r²SCAN gives a neutral Zn vacancy (V(Zn)) in GaZn2AgS4 (I-42m) a change of the net moment by a vacancy of 1.68 μB.

r²SCAN gives Ba2Mg15Al2 (R-3m) a magnetic moment of 0.00 μB per atom.

HSE gives In4GeSe4 (Pa-3) a theoretical band gap of 1.47 eV.

HSE predicts that Nd4Sr3O9 (Cc) (remark: 4f moments left out) has a magnetic moment of 0.00 μB per atom.

r2SCAN+rVV10 predicts that Zr6CdN4 (Cmcm) has a density of 7.35 g/cm³, an energy above competing phases of 59 meV/atom, a cohesive energy of 6.61 eV/atom and a states at Fermi level of 0.35 per eV per atom.

HSE predicts that hexagonal diyttrium dioxide sulfide has a theoretical least direct gap of 4.39 eV and a theoretical band gap with spin-orbit coupling of 4.10 eV. Experimentally, Y2O2S (P-3m1) has a band gap of 4.7 eV.

r2SCAN+rVV10 predicts that BeCd4Te5 (P3m1) has a formation energy of -0.44 eV per atom.

r2SCAN+rVV10 predicts that PtGeSe (010) (Pca2_1) has an ionization energy of 5.64 eV.

r²SCAN predicts that SnRhTa (F-43m) has a theoretical least direct gap of 1.68 eV.

r²SCAN predicts that AlNi6Mn (P4/mmm) has a mean energy of a set of vacancies of 1.83 eV.

r²SCAN gives Zr2CS MAX phase (P63/mmc) a formation energy of -1.55 eV per atom.

GGA-PBEsol gives Ir5La (P6/mmm) a bulk modulus of 247 GPa.

r²SCAN predicts that Zn3Pd4Y2 (Cmce) has a magnetic moment of 0.00 μB per atom.

r2SCAN+rVV10 predicts that SnZnAsP (I2_12_12_1) has a formation energy of -0.25 eV per atom.

r2SCAN+rVV10 gives Ca4ZnO5 (I4) an electrons' distance to the next band at their edge of 2.22 eV, a holes' least distance to the next band, among the states near their edge of 0.00 eV, a hole mass in the lightest direction of 1.05 mₑ, a hole mass in the heaviest direction of 10.76 mₑ, a distance from the holes' edge to the other spin's of 0.00 eV and a holes' distance to the next band at their edge of 0.25 eV.

r2SCAN+rVV10 predicts that Ga15RhGe4Sb8Te4 (Cm) has a volume of 27.0 Å³ per atom.

r²SCAN predicts that potassium tetraperoxotantalate(V) (K3Ta(O2)4) (I-42m) has a depth of the self-trapped hole's level of 2.80 eV, a hole self-trapping energy of 1.25 eV and a depth of the level of a hole self-trapped on O of 2.80 eV.

r²SCAN gives Sn4Zr5 (30-34) (P6_3/mcm) a surface energy of 1.45 J/m².

r²SCAN predicts that a (100) slab of lithium hexaboride (LiB6) (Pm-3m) has a work function of 3.86 eV.

r²SCAN gives alpha-VBiPbO5 (1-10) an ionization energy of 5.33 eV.

r2SCAN+rVV10 gives cesium zinc orthophosphate (CsZnPO4) (Pna2_1) a formation energy of -2.35 eV per atom.

r²SCAN predicts that SrBa3Sb2O9 (P6_3/m) has a volume of 16.4 Å³ per atom. Experiment gives SrBa3Sb2O9 (P-1) a volume of 16.27 Å³/atom (298 K, diffraction).

r²SCAN predicts that SnBa2 (Pnma) has a bulk modulus of 22 GPa.

r2SCAN+rVV10 predicts that SnCd2GeAs4 (I-4) has a volume of 26.4 Å³ per atom.